First-principles data

Experimentally, unstrained LiTaO3 (R3c) has a = 5.153, c = 13.767 Å (powder XRD) and a density of 7.5 g/cm³ (single crystal). LiNbO3-type lithium tantalate (+2% strain applied along the [11̄00] axis) was studied in HSE, where its lattice parameter a equals 5.214 Å, its unit cell dimension c equals 13.72 Å, its density ρ equals 7.360 g/cm^3, its mean nearest-neighbour (NN) spacing equals 1.940 Å, its shortest Ta–neighbor distance in the first coordination shell equals 1.906 Å and its d_max from Ta to its first coordination shell equals 2.091 Å.
Within r²SCAN, ScTaO₄ (scandium tantalate) in #88 (under 20 GPa) is found to have a lattice parameter a of 4.878 Å, a unit cell dimension c of 10.02 Å, a density ρ of 8.078 g/cm^3, a mean nearest-neighbour (NN) spacing of 1.931 Å and an avg. NN distance at the Sc site (8 neighbors) of 2.155 Å.
Al5GaN5As in P1 (-2.4% biaxial strain in the (001) plane) was studied in HSE, where its lattice parameter a equals 4.499 Å, its lattice parameter b equals 5.458 Å, its unit cell dimension c equals 6.569 Å, its density ρ equals 4.109 g/cm^3, its mean nearest-neighbour (NN) spacing equals 1.922 Å and its shortest N–neighbor distance in the first coordination shell equals 1.867 Å.
In₂GaP₂As in #8 was studied in HSE, where its lattice parameter a equals 13.64 Å, its lattice parameter b equals 4.100 Å, its unit cell dimension c equals 5.832 Å, its density ρ equals 4.907 g/cm^3, its mean nearest-neighbour (NN) spacing equals 2.451 Å and its conventional unit cell angle β equals 115.2 degrees.
C₂N₂Se in #64 was studied in HSE06+D3, where its lattice parameter a equals 8.888 Å, its lattice parameter b equals 7.190 Å, its unit cell dimension c equals 13.31 Å, its density ρ equals 2.047 g/cm^3 and its mean nearest-neighbour (NN) spacing equals 1.294 Å.
Within r2SCAN+rVV10, Pb2CdO2I2 in C2/m is found to have a lattice parameter a of 12.54 Å, a lattice parameter b of 4.020 Å, a unit cell dimension c of 8.349 Å, a density ρ of 7.592 g/cm^3, a mean nearest-neighbour (NN) spacing of 2.462 Å and a conventional unit cell angle β of 122.3 degrees.
Mg2Fe3Ge in R-3m was studied in GGA-PBEsol, where its lattice parameter a equals 4.936 Å, its unit cell dimension c equals 11.81 Å, its density ρ equals 5.773 g/cm^3 and its mean nearest-neighbour (NN) spacing equals 2.574 Å.
Within HSE, Ru₂As₂TeSe in #2 (under 6 GPa) is found to have a lattice parameter a of 6.118 Å, a lattice parameter b of 6.125 Å, a unit cell dimension c of 6.196 Å, a density ρ of 8.706 g/cm^3, a mean nearest-neighbour (NN) spacing of 2.430 Å and a shortest Ru–neighbor distance in the first coordination shell of 2.363 Å.
Within r²SCAN, Sn6GeSi5 in P3m1 is found to have a lattice parameter a of 4.235 Å, a unit cell dimension c of 21.14 Å, a density ρ of 4.680 g/cm^3 and a mean nearest-neighbour (NN) spacing of 2.541 Å.
Within r²SCAN, ZnSiO₃ (zinc metasilicate) in #72 is found to have a lattice parameter a of 9.361 Å, a lattice parameter b of 10.87 Å, a unit cell dimension c of 5.475 Å, a mean nearest-neighbour (NN) spacing of 1.683 Å, a shortest Si–neighbor distance in the first coordination shell of 1.618 Å and a d_max from Si to its first coordination shell of 1.626 Å.
Within PBE+U, RbFeAlF6 in Imma is found to have a lattice parameter a of 7.229 Å, a lattice parameter b of 7.256 Å and a unit cell dimension c of 10.26 Å.
ZrHf₂SeS₅ in #8 was studied in r2SCAN+rVV10, where its lattice parameter a equals 6.338 Å, its lattice parameter b equals 10.98 Å, its unit cell dimension c equals 5.949 Å, its density ρ equals 5.513 g/cm^3, its mean nearest-neighbour (NN) spacing equals 2.551 Å and its conventional unit cell angle β equals 90.06 degrees.
As measured, unstrained TiS2 (C6, P-3m1) has a density of 3.27 g/cm³. As measured, unstrained TiS2 (P-3m1) has a = 3.407, c = 5.697 Å (X-ray powder diffraction). 1T-titanium disulfide (-2% strain applied along the [0001] axis) was studied in r2SCAN+D3(BJ), where its lattice parameter a equals 3.408 Å, its unit cell dimension c equals 5.571 Å, its density ρ equals 3.319 g/cm^3, its mean nearest-neighbour (NN) spacing equals 2.414 Å, its shortest S–neighbor distance in the first coordination shell equals 2.414 Å and its d_max from S to its first coordination shell equals 2.414 Å.
Zr2VAl3 in R-3m (spins ferromagnetic) was studied in GGA-PBEsol, where its lattice parameter a equals 5.279 Å, its unit cell dimension c equals 12.87 Å, its density ρ equals 5.042 g/cm^3 and its mean nearest-neighbour (NN) spacing equals 2.768 Å.
Experiment gives C15H15N3O2 (P-1) a = 8.252, b = 8.511, c = 11.23 Å (single crystal, 120 K, single-crystal X-ray diffraction, on the paper's own axes). Within rVV10, C₁₅H₁₅N₃O₂ in #2 (under 2 GPa) is found to have a lattice parameter a of 7.951 Å, a lattice parameter b of 8.024 Å, a unit cell dimension c of 10.59 Å, a density ρ of 1.565 g/cm^3, a mean nearest-neighbour (NN) spacing of 1.147 Å and a shortest H–neighbor distance in the first coordination shell of 1.035 Å.
Within r²SCAN, Hf₄MoSi₃ in #140 (ε_biax = +1.6% in the (110) plane) is found to have a lattice parameter a of 10.34 Å, a unit cell dimension c of 5.270 Å, a density ρ of 10.55 g/cm^3, a mean nearest-neighbour (NN) spacing of 2.675 Å, a shortest Hf–neighbor distance in the first coordination shell of 2.724 Å and a d_max from Hf to its first coordination shell of 3.433 Å.
Within GGA-PBEsol, Mn₂Co₂₁B₆ in #225 is found to have a lattice parameter a of 10.27 Å, a density ρ of 8.661 g/cm^3, a mean nearest-neighbour (NN) spacing of 2.081 Å, a shortest Mn–neighbor distance in the first coordination shell of 2.318 Å and a d_max from Mn to its first coordination shell of 2.318 Å.
As measured, unstrained PtNi3 (Pm-3m) has a = 3.646 Å (295 K). L12 PtNi₃ (ε_biax = -1% in the (111) plane) was studied in GGA-PBEsol, where its lattice parameter a equals 3.583 Å, its density ρ equals 13.40 g/cm^3, its mean nearest-neighbour (NN) spacing equals 2.520 Å, its shortest Pt–neighbor distance in the first coordination shell equals 2.520 Å, its d_max from Pt to its first coordination shell equals 2.548 Å and its strain perpendicular to the (111) plane equals 0.666 %.
CdHgSTe in #156 was studied in r²SCAN, where its lattice parameter a equals 4.404 Å, its unit cell dimension c equals 7.234 Å, its density ρ equals 6.459 g/cm^3, its mean nearest-neighbour (NN) spacing equals 2.639 Å, its shortest Hg–neighbor distance in the first coordination shell equals 2.571 Å and its d_max from Hg to its first coordination shell equals 2.788 Å.
Within r2SCAN+D3(BJ), Pd₃TaTeSe₇ in #6 (+2.4% strain applied along the [001] axis) is found to have a lattice parameter a of 5.533 Å, a lattice parameter b of 3.620 Å, a unit cell dimension c of 13.20 Å, a density ρ of 7.436 g/cm^3, a mean nearest-neighbour (NN) spacing of 2.524 Å and a shortest Pd–neighbor distance in the first coordination shell of 2.485 Å.
Fe₂CoCuB₄ in #44 (-1.6% strain applied along the [100] axis) was studied in GGA-PBEsol, where its lattice parameter a equals 2.852 Å, its lattice parameter b equals 2.995 Å, its unit cell dimension c equals 14.64 Å, its density ρ equals 7.368 g/cm^3, its mean nearest-neighbour (NN) spacing equals 1.941 Å and its shortest Fe–neighbor distance in the first coordination shell equals 2.002 Å.
InGa₂BP₄ in #38 was studied in HSE, where its lattice parameter a equals 3.772 Å, its lattice parameter b equals 7.631 Å, its unit cell dimension c equals 10.73 Å, its density ρ equals 4.184 g/cm^3 and its mean nearest-neighbour (NN) spacing equals 2.197 Å.
Within r²SCAN, TiW2Al5 in P4/mmm is found to have a lattice parameter a of 3.869 Å, a unit cell dimension c of 8.095 Å, a density ρ of 7.543 g/cm^3 and a mean nearest-neighbour (NN) spacing of 2.736 Å.
Within r²SCAN, Pt₂NiAgAl₆ in #156 is found to have a lattice parameter a of 4.195 Å, a unit cell dimension c of 10.30 Å, a density ρ of 7.602 g/cm^3 and a mean nearest-neighbour (NN) spacing of 2.501 Å.